First-principles data

La₂Cu₂O₅ (lanthanum copper oxide) in Pbam, (001) biaxial strain, ε = +2.4%
functional: PBEsol+DMFT
largest screened d-shell local moment in the paramagnetic phase: 0.781 μ_B
largest equal-time local magnetic moment of any d shell: 0.921 μ_B

Cd₄Mg₂SSe₅ in P1
functional: vdW-DF
conduction-band effective mass: 0.14 m_0

Ni₃Sb (nickel antimonide) in P6₃/mmc, at a pressure of 20 GPa
functional: PBEsol+DMFT
calculated band gap: 0.00 eV

C₃H₆N₂S in P2₁/c, at a pressure of 0.5 GPa
functional: PET-OMAD-S+D3(BJ) (machine-learned potential)
volume per atom: 8.4 A^3/atom
measured: C3H6N2S (P21/c) at ambient pressure: volume = 9.55 Å³/atom (120 K, diffraction)

AuInSnTe4 in I-4
functional: PBEsol
formation energy from the elements: -0.16 eV atom⁻¹

Cd₄STe₃ in R3m
functional: PBEsol
formation energy from the elements: -0.40 eV atom⁻¹

SrCd₂Bi₂ intermetallic in P3̄m1
functional: MACE-MPA-0 (machine-learned potential)
second-order elastic constant C44: 2.91 GPa
VRH Poisson's ratio: 0.390
polycrystalline longitudinal sound velocity: 2.336 km s⁻¹
transverse acoustic velocity vT in polycrystalline form: 0.992 km s⁻¹
Debye temperature ΘD from the average sound velocity: 103.9 K

nitronium nitrate (nitrogen(V) oxide)
functional: HSE06+D3
a-axis length: 5.452 angstrom
c: 6.522 angstrom
theoretical density: 2.136 g/cm³
average distance from each atom to its closest neighbor: 1.195 angstrom
measured: a = 5.45, c = 6.66 Å (293 K), density = 2 g/cm³ (hexagonal, 291 K)

Mg₂Cd₃Te₅ (magnesium cadmium telluride) in I4̄m2
functional: HSE06
theoretical density: 4.901 g/cm³
average distance from each atom to its closest neighbor: 2.816 angstrom
a-axis length: 4.618 angstrom
c: 32.53 angstrom
mean Te-site bond distance (CN = 4): 2.825 angstrom

N₂O₅Ti₄ in I4cm
functional: AM05
harmonic average of the effective mass of holes over crystal directions: 0.688 m_0

K₂LiTiCl₆ (potassium lithium titanium chloride) in P3̄m1
functional: r2SCAN
volume per atom: 25.1 A^3/atom

CaMgMo₂N₆ (calcium magnesium molybdenum nitride) in P1, (010) in-plane biaxial strain of +2%, no out-of-plane cell relaxation
functional: PBEsol
remark: doubtful: it relaxed to a cell whose proportions differ from the given one's by over 8%
conduction-band effective mass: 0.81 m_0

In₈Sn₃ intermetallic in C2/m
functional: PET-OMAD-S (machine-learned potential)
G_VRH: 5.32 GPa
isotropic Young's modulus in the Voigt–Reuss–Hill (VRH) scheme: 15.33 GPa
VRH Poisson's ratio: 0.441
polycrystalline longitudinal sound velocity: 2.599 km s⁻¹
transverse acoustic velocity vT in polycrystalline form: 0.846 km s⁻¹
Debye temperature ΘD from the average sound velocity: 96.92 K

Pt₃SSe₃Te₂ in Cm
functional: PBEsol
DOS within ~0.2 eV of EF: 0.317 states/eV per atom

CeLaCd₃Pb₃ intermetallic in P4̄m2
functional: SevenNet-0 (machine-learned potential)
K0: 52 GPa

Hg2CuTi-type FeGaTi₂
functional: TM
DOS within ~0.2 eV of EF: 1.676 states/eV per atom
average vF: 1.504 10⁵ m/s

BaH₃Ra₂Sc₃Si₃ in R3
functional: rMS-RPBEl
remark: doubtful
harmonic average of the effective mass of holes over crystal directions: 1.414 m_0

Mo₂GaC (molybdenum gallium carbide) in P6̄m2, applied [11̄00]–[112̄0] shear of +1.5%
functional: PBEsol+DMFT
largest screened d-shell local moment in the paramagnetic phase: 0.140 μ_B
largest equal-time local magnetic moment of any d shell: 1.752 μ_B
mass enhancement factor: 1.134

TeAsI in P21/m
functional: HSE06+D3
volume per atom: 33.2 A^3/atom

ScHfTaO₆ (scandium hafnium tantalum oxide) in P3̄1c
functional: HSE06
a-axis length: 5.258 angstrom
c: 9.059 angstrom
theoretical density: 7.663 g/cm³
average distance from each atom to its closest neighbor: 2.016 angstrom
min. Ta–1NN distance: 1.986 angstrom
d_max from Ta to its first coordination shell: 1.986 angstrom

C₂Ge₅Hf₃Si₄ in R3m
functional: r2SCAN
DOS within ~0.4 eV of EF: 0.417 states/eV per atom

Ti₂Co₃Ga intermetallic in R3̄m
functional: r2SCAN
theoretical density: 7.535 g/cm³
average distance from each atom to its closest neighbor: 2.471 angstrom
a-axis length: 4.812 angstrom
c: 11.29 angstrom
mean Ti-site bond distance (CN = 16): 2.812 angstrom

Hf₄S₈SnTe₂ in P3m1
functional: rVV10
volume per atom: 24.6 A^3/atom

Sc₂CrPt₉ intermetallic in P4/mmm
functional: PET-OMat-S (machine-learned potential)
remark: without LO-TO splitting
highest Γ-point phonon frequency: 246 cm⁻¹